Compound; Space group; Case; Theory; Remark; Result; lab value
KGaF4; I-4m2; -; LDA; -; volume 14.3 Å³ per atom; KGaF4 (Pnma): volume = 14.56 Å³/atom (diffraction)
Al3As2P; P3m1, no. 156; -; PBEsol; -; energy of formation -0.47 eV per atom; -
Mo5W3; Cmm2, no. 35; -; PBEsol; -; volume 15.5 Å³ per atom; -
VCoSi; F-43m; +2% biaxial strain in the (001) plane; r2SCAN; doubtful; "mean electronic relative permittivity 25.00; long-wavelength refractive index (mean over directions) 5.000"; -
CuAu-ordered GaInP2; P-4m2, no. 115; -; PET-OMAD-S (machine-learned potential); -; "elastic constant C44 44.86 GPa; Poisson's ratio (Hill average) 0.291; Vickers hardness (empirical estimate) 5.183 GPa; longitudinal speed of sound in a polycrystal 5.080 km/s; transverse speed of sound in a polycrystal 2.758 km/s; elastic Debye temperature 323.7 K"; -
cubic sodium sulphide; -; ε_biax = +1% in the (001) plane, all other strains zero; PBE; -; "lowest optical phonon at the zone centre (negative if imaginary) 177.4 cm⁻¹; mean electronic relative permittivity 3.491; long-wavelength refractive index (mean over directions) 1.868; birefringence (extraordinary less ordinary index) 0.000"; -
GeTiO4; Cmmm, no. 65; -; SCAN; without LO-TO splitting; top optical phonon 838 cm⁻¹; -
Al3GaN4; Pm, no. 6; -; SevenNet-0 (machine-learned potential); -; volume 10.9 Å³ per atom; -
FeSi-type osmium monosilicide; -; -; PBEsol; -; computed smallest direct gap 0.538 eV; band gap = 0.34 eV (cubic)
Zr4Hf3Si; Pmm2, no. 25; -; PBE; -; energy of formation -0.09 eV per atom; -
W3NbS7Se; Pm, no. 6; -; vdW-DF2; -; computed band gap 0.00 eV; -
Pb2Mo; P6222, no. 180; -; PBEsol; -; computed band gap 0.00 eV; -
3C-silicon carbide; -; -; PBEsol; -; "Poisson's ratio (Hill average) 0.172; Vickers hardness (empirical estimate) 27.99 GPa; longitudinal speed of sound in a polycrystal 12.07 km/s; transverse speed of sound in a polycrystal 7.592 km/s; elastic Debye temperature 1142 K"; "Poisson's ratio = 0.19 (β), Vickers hardness = 2500 kgf/mm² (β, pressureless-sintered dense commercial ceramic), longitudinal speed of sound = 11.2 km/s (cubic), Debye temperature = 1200 K (3C, 300 K); SiC (phase not stated): transverse speed of sound = 7700 m/s, or 7.7 km/s (ceramic, hot-pressed)"
AlGaSb2; P3m1, no. 156; uniaxial strain ε = -1.5% along [11-20]; PBEsol; -; computed smallest direct gap 0.251 eV; -
MnPbF5; C2/c, no. 15; -; r2SCAN; -; largest spin moment on one atom 3.750 μB; -
Sc3GaO6; R3, no. 146; -; PBEsol; -; mean electron mass 1.76 electron masses; -
zinc-blende cadmium telluride; -; -; r²SCAN+D3(BJ); -; volume 34.4 Å³ per atom; volume = 34.01 Å³/atom (diffraction)
ReSnS4; P-6m2, no. 187; uniaxial strain ε = -1.5% along [1-100]; PBE+D3(BJ); -; mean transverse strain 0.522 %; -
Ge5SiN8; I-4, no. 82; -1% (001) biaxial strain; PET-OMAD-S (machine-learned potential); -; "energy relative to the unstrained cell 1.706 meV/atom; mean in-plane stress, positive in tension -2.493 GPa"; -
rock-salt sodium bromide; -; -; PBE+SOC; -; volume 27.4 Å³ per atom; volume = 26.65 Å³/atom (305 K, diffraction)
SnSi3O8; P3, no. 143; -; HSE06; -; computed band gap 5.40 eV; -
NiPtSi2; Pmn21, no. 31; +0.8% (100) biaxial strain; PBE; -; "density of states within about 0.2 eV of the Fermi level 0.306 states/eV per atom; energy relative to the unstrained cell 1.284 meV/atom; mean in-plane stress, positive in tension 1.573 GPa"; -
TiNbS4; I41/a; -; PET-OMat-S (machine-learned potential); -; energy of formation -0.83 eV per atom; -
K5LiSe3; P-62m; -; PBE+D3(BJ); -; mean electron mass 0.30 electron masses; -